| compound | symmetry | system | functional | remark | result | experiment |
|---|---|---|---|---|---|---|
| monoclinic HPbOI | #12 | - | rVV10 | - | volume per atom 22.2 Å³ per atom | HPbOI (Pnma): volume = 21.56 Å³/atom (diffraction) |
| orthorhombic ZnHg2S3 | #36 | - | DFT-PBEsol | - | Debye temperature from elastic constants 206.6 K | - |
| orthorhombic AlGa2Sr | #62 | Sn_Al center, 1 in every 8 substituted | SOGGA | doubtful: it includes the strain energy of another functional's geometry | substitutional energy -0.20 eV | - |
| cubic Co7Zr4Ge6 | #229 | Pb_Ge center, 1 in every 12 substituted | DFT-PBEsol | - | substitutional energy 2.28 eV | - |
| tetragonal Ga2Sc2La | #139 | Nb_Sc center, 1 in every 10 substituted | hybrid DFT (HSE06) | - | DOS within ~0.4 eV of EF 0.624 states/eV per atom | - |
| orthorhombic In3Ir5 | #65 | Vac_Ir⁰ center (site 1 of 3), 32-atom simulation cell | hybrid DFT (HSE06) | - | DOS within ~0.4 eV of EF 0.469 states/eV per atom | - |
| tetragonal Ni4PtFe3 | #139 | - | r2SCAN+rVV10 | - | DOS within ~0.4 eV of EF 0.586 states/eV per atom; electron spin polarization in an energy window around EF -54.30 %; largest local magnetic moment (spin contribution) 3.170 μ_B | - |
| tetragonal GaBaSbF | #129 | Vac_F⁰ center, 32-atom simulation cell | DFT (r2SCAN) | - | DOS within ~0.4 eV of EF 0.241 states/eV per atom | - |
| (001)-oriented orthorhombic GaIn6Mg5 surface | #71 | 20.2 Å thick film | DFT (r2SCAN) | - | specific surface energy 0.62 J/m² | - |
| (100)-oriented tetragonal PtCaBa surface | #129 | 11.8 Å thick film | r2SCAN+SOC | - | DOS within ~0.2 eV of EF 0.525 states/eV per atom | - |
| (10-11)-oriented hexagonal LaC8 surface | #191 | 6.3 Å thick film | DFT (r2SCAN) | - | mean NN distance 1.530 Å; slab thickness d between the centres of the outermost atoms 4.215 Å; minimum atomic pair distance r_min 1.418 Å | - |
| orthorhombic GaSrP | #62 | Cl_P center, 1 in every 8 substituted | DFT-PBEsol | - | calculated HOMO-LUMO gap 0.000 eV | - |
| tetragonal ordered Si0.5Sn0.5 | #82 | As_Si center (next to 4 Si), 1 in every 15 substituted | PET-OMat-S+D3(BJ) (machine-learned potential) | - | substitutional energy 0.40 eV | - |
| (010)-oriented monoclinic Ga2PtY2 surface | #12 | 6.4 Å thick film | DFT (r2SCAN) | - | DOS within ~0.2 eV of EF 0.829 states/eV per atom | - |
| trigonal ordered W0.5Mo0.5S0.5Te1.5 | #156 | P_S center (next to 3 Mo), 1 in every 6 substituted | r2SCAN+rVV10 | doubtful | total spin moment ms of the cell 0.440 μ_B; largest local magnetic moment (spin contribution) 0.099 μ_B | - |
| tetragonal RhRuZr4 | #123 | Vac_Rh⁰ center, supercell size: 24 atoms, reference: pure elements | PET-OMat-S (machine-learned potential) | - | E_form 2.25 eV | - |